Computed values

Within r2SCAN+rVV10, face-centered cubic Pd is found to have a C44 of 68.47 GPa, a Hill-averaged Poisson ratio of 0.392, a longitudinal acoustic velocity (polycrystalline average) of 4.628 km/s, a polycrystalline transverse sound velocity of 1.950 km/s and a Θ_D (elastic) of 267.9 K. When Pd (Fm-3m) is measured, the C44 is 71.73 GPa (single crystal, 300 K), the Poisson's ratio is 0.375, the longitudinal speed of sound is 4540 m/s (fcc, 293 K), the transverse speed of sound is 1900 m/s (fcc) and the Debye temperature is 275 K (fcc, 298 K, calorimetric).
Within WC, Pt₂NiRu (space group P4/mmm, no. 123) (remark: doubtful: it includes the strain energy of another functional's geometry) is found to have a formation energy of 0.06 eV atom⁻¹.
Zn₃MgO₄ (space group Amm2, no. 38) (-3.6% (010) biaxial strain) was studied in GGA-PBEsol, where its longest Mg–neighbour distance in the first coordination sphere equals 1.972 angstrom and its ε_zz (z normal to the (010) plane) equals 3.972 %.
Within GGA-PBEsol, Zn₇CdO₈ (space group Amm2, no. 38) is found to have a density ρ of 5.928 g/cc, an average distance from each atom to its closest neighbor of 1.979 angstrom, an a of 3.249 angstrom, a lattice parameter b of 13.05 angstrom, a c-axis length of 9.227 angstrom and a ⟨d_NN⟩ (Cd site, 4-fold coordination) of 2.166 angstrom.
ZrCu₂N₂ (space group P-3m1, no. 164) was studied in PET-OMAD-S (machine-learned potential) (remark: without LO-TO splitting), where its highest-frequency Γ mode without LO–TO splitting equals 478 1/cm.
CoRu₇ (space group Pmmm, no. 47) was studied in GGA-PBE, where its magnetic moment equals 0.13 Bohr magnetons per atom.
Within PBE+D3(BJ), InTe (space group C2/m, no. 12) (-4.5% biaxial strain in (001), no Poisson relaxation) is found to have a lowest optical phonon frequency at Γ (imaginary shown as negative) of 42.56 1/cm.
Within GGA-PBE, rutile NbO₂ is found to have a V/N of 12.0 Å³ per atom. When NbO2 (I41/a) is measured, the volume is 11.68 Å³/atom (diffraction).
Within PBE+D3(BJ), K₄AsF (space group R-3m, no. 166) is found to have a V/N of 29.3 Å³ per atom.
Ge-I was studied in GFN1-xTB (tight binding), where its V/N equals 24.4 Å³ per atom. In experiments on it, the volume is 22.64 Å³/atom (298 K, diffraction).
AlIn₂P₂As (space group Cm, no. 8) was studied in GGA-PBE (remark: doubtful: it includes the strain energy of another functional's geometry), where its formation energy equals -0.34 eV atom⁻¹.
Within r²SCAN, B1 YAs is found to have a formation energy of -1.84 eV atom⁻¹. In the lab, it shows a formation enthalpy of -324 kJ/mol, or -1.68 eV/atom (298 K, thermochemical tables).
Within PET-OMAD-S (machine-learned potential), CdBe2Ge2 (space group P4/nmm) (remark: without LO-TO splitting) is found to have a highest-frequency Γ mode without LO–TO splitting of 535 1/cm.
Cu₇InO₄ (space group C2/m, no. 12) (-3% (001) biaxial strain) was studied in r²SCAN (remark: doubtful), where its lowest optical phonon frequency at Γ (imaginary shown as negative) equals 31.72 1/cm.
Within PET-MAD-S 1.6 (machine-learned potential), NbTaO₅ (space group P2/m, no. 10) (+2.4% (001) biaxial strain) is found to have a V/N of 18.7 Å³ per atom.
GeSc₂Se₂Te₂ (space group R3m, no. 160) was studied in LDA, where its D(E) averaged from about 0.2 eV below to about 0.2 eV above E_F equals 0.246 states/eV per atom.
Within WC, fcc Rh is found to have a D(E) averaged from about 0.2 eV below to about 0.2 eV above E_F of 1.308 states/eV per atom and a mean Fermi velocity ⟨v_F⟩ of 6.111 10⁵ m/s.
montroydite (HgO) was studied in PBE+D3(BJ), where its calculated band gap E_g equals 1.30 eV. Experiment gives HgO (Pnma) a band gap of 2.19 eV (powder, photoconductivity).
Within LDA, VZrSi₂ (space group Pmn2₁, no. 31) is found to have an a of 3.663 angstrom, a lattice parameter b of 6.410 angstrom, a c-axis length of 5.024 angstrom, a density ρ of 5.584 g/cc, an average distance from each atom to its closest neighbor of 2.476 angstrom and a shortest bond length from Zr to its first coordination sphere of 2.650 angstrom.
orthorhombic TiBaO₃ (+2.4% (100) biaxial strain) was studied in GGA-PBE, where its elastic strain energy equals 4.417 meV per atom and its mean biaxial stress (tension positive) equals 2.103 GPa.
Within HSE06@PBE, GeSn2N4 (space group Pm) is found to have a calculated lowest direct bandgap of 1.599 eV.
Within GGA-PBEsol, a 2D form of TiSe₂ (in-plane strain: +0.5%, biaxial) is found to have a calculated band gap E_g of 0.00 eV.
A 2D form of GeSb₂Se₄ was studied in rev-vdW-DF2, where its a equals 3.988 angstrom, its average distance from each atom to its closest neighbor equals 2.785 angstrom, its thickness excluding van der Waals radii equals 10.53 angstrom, its shortest bond length from Sb to its first coordination sphere equals 2.797 angstrom and its longest Sb–neighbour distance in the first coordination sphere equals 2.998 angstrom.
Within r²SCAN, GaInSiO₄ (space group C2/m, no. 12) is found to have a D(E) averaged from about 0.4 eV below to about 0.4 eV above E_F of 0.147 states/eV per atom.